WNi3 (space group P4/mmm) by BEEF-vdW => atomic volume 12.3 A^3/atom
ZnTe (zinc telluride) (space group P6_422, No. 181), -3% (10-10) biaxial strain by AM05 => atomic volume 24.4 A^3/atom [experiment: unstrained ZnTe (F-43m): volume 28.22 Å³/atom (diffraction)]
HfSc2PdCu2Zn3 (space group Amm2, No. 38), +1.5% (001) biaxial strain by DFT (PBEsol) => atomic volume 16.2 A^3/atom
Zr3ScS4 (space group Pm-3m, No. 221) by DFT (r2SCAN) => atomic volume 17.8 A^3/atom
body-centered cubic aluminum, under 5 GPa pressure by DFT (LDA) => atomic volume 15.4 A^3/atom [experiment: Al (Fm-3m) at ambient pressure: volume 16.60 Å³/atom (diffraction)]
CuInGeS4 (space group I-4, No. 82) by hybrid DFT (HSE06) => atomic volume 22.8 A^3/atom
Sc4Sn3Ge (space group Pmm2) by DFT (PBEsol) => atomic volume 21.9 A^3/atom
GeCu2O4 (space group C2/c, No. 15) by DFT (PBEsol) (remark: doubtful: it relaxed to a cell whose proportions differ from the given one's by over 8%) => atomic volume 10.9 A^3/atom
Ag5Al4 (space group I4/mmm, No. 139) by PET-MAD-S 1.6 (machine-learned potential) => atomic volume 16.5 A^3/atom
CaCoOS (space group Cmc21) by DFT (r2SCAN) => atomic volume 16.7 A^3/atom
Sc3Pt2In (space group P4/mmm, No. 123) by r2SCAN-L => atomic volume 19.5 A^3/atom
NbSi2O6 (space group P-31m), +0.75% uniaxial strain along [0001] by DFT (r2SCAN) => atomic volume 9.2 A^3/atom
In4NAs3 (space group P3m1, No. 156), +2% uniaxial strain parallel to [0001] by DFT (r2SCAN) => atomic volume 25.3 A^3/atom
V3RhPt4 (space group Amm2, No. 38), under 12 GPa pressure by PET-OMat-S (machine-learned potential) => atomic volume 13.7 A^3/atom
YSiGe (space group P-6m2, No. 187), P-6m2 ordered phase, 100% dissimilar pairs by DFT (r2SCAN) => atomic volume 20.4 A^3/atom
Ti5W4Al (space group P4/mmm, No. 123) by DFT (r2SCAN) => atomic volume 16.0 A^3/atom